At the GGA-PBEsol level, Sn3Ge in C2/m (+0.75% uniaxial strain along [100]) shows a volume of 24.9 Å³ per atom.
According to BLYP, CaZrAs2 in R-3m has a volume of 24.3 Å³ per atom.
At the CHGNet 0.3.0 (machine-learned potential) level, B2 YZn shows a volume of 23.1 Å³ per atom. Experiment gives it a volume of 22.56 Å³/atom (diffraction).
According to SevenNet-0 (machine-learned potential), SnO2 in C2/c has a volume of 16.7 Å³ per atom. Experiment gives SnO2 (P42/mnm) a volume of 11.91 Å³/atom (diffraction).
According to GFN1-xTB (tight binding), rock-salt TiN in Fm-3m (at 6 GPa) has a volume of 9.0 Å³ per atom. In the lab, TiN (Fm-3m) at ambient pressure shows a volume of 9.49 Å³/atom (diffraction).
At the GGA-PBEsol level, Zr3Ta5C8 in R-3m (under uniaxial strain of +0.8% in the [0001] direction) shows a volume of 11.6 Å³ per atom.
At the MACE-MPA-0 (machine-learned potential) level, ordered NiGe0.5Si0.5 in P2_1/m shows a volume of 12.9 Å³ per atom.
According to GGA-PBE, Li2TaNbO6 in R3 (biaxially strained by +2% in the (0001) plane) has a volume of 11.2 Å³ per atom.
According to PBE+U, Rb2KNi2O4 in Cmcm has a volume of 18.2 Å³ per atom.
According to GGA-PBEsol, SnSi2CGe2 in Imm2 (biaxially strained by +1% in the (001) plane) has a volume of 19.2 Å³ per atom.
According to GGA-PBE, AgCu2Co2 in R3m has a volume of 12.9 Å³ per atom.
According to SevenNet-l3i5 (machine-learned potential), CoNiSi4 in C2/m has a volume of 13.0 Å³ per atom.